Calculated properties

We ran PBEsol on La2Rh2Li (P4/mbm) and found that its enthalpy of formation is -0.47 eV per atom. We ran RPBE on CoPt (Pm-3m) (remark: doubtful: it includes the strain energy of another functional's geometry) and found that its enthalpy of formation is 0.05 eV per atom. In the lab, CoPt (P4/mmm) shows a formation enthalpy of -25 kJ/mol (thermochemical compilation). We ran PET-OMat-S (machine-learned potential) on ZrSi4C5 (R3m) and found that its enthalpy of formation is -0.10 eV per atom. We ran PBE on Pb5CdS4Se2 (C2/m) and found that its enthalpy of formation is -0.53 eV per atom. When HfRu2IrO8 (Pmmm) is calculated with MACE-MPA-0 (machine-learned potential), the enthalpy of formation is -1.64 eV per atom. When W6Ag (Fmmm) is calculated with PBE, the enthalpy of formation is 0.19 eV per atom. When Ge2Sb2Te5 (P1) (P1 order with 50% unlike pairs) is calculated with PET-OMAD-S (machine-learned potential), the enthalpy of formation is -0.08 eV per atom. Measurements on Ge2Sb2Te5 (layered tetradymite-like, P-3m1) find a formation enthalpy of -0.1107 eV/atom (298 K, silver-saturated, extrapolated from 455-505 K, EMF of galvanic cells). When HfVS4 (P21/m) is calculated with WC (remark: doubtful: it includes the strain energy of another functional's geometry), the enthalpy of formation is -1.25 eV per atom. When 4H-silicon carbide (P6_3mc) (initially P63mc) is calculated with PET-OMAD-S (machine-learned potential), the enthalpy of formation is -0.27 eV per atom. Experiment gives it a formation enthalpy of -66.6 kJ/mol (4H). We ran PBEsol on Cd5Ga3 (R-3m) and found that its enthalpy of formation is 0.04 eV per atom. When LiCuSn2 (P-3m1) is calculated with MACE-MPA-0 (machine-learned potential), the enthalpy of formation is -0.13 eV per atom. We ran r2SCAN on Co3Pd (C2/m) (ferromagnetic order) (remark: doubtful: it includes the strain energy of another functional's geometry) and found that its enthalpy of formation is 0.06 eV per atom.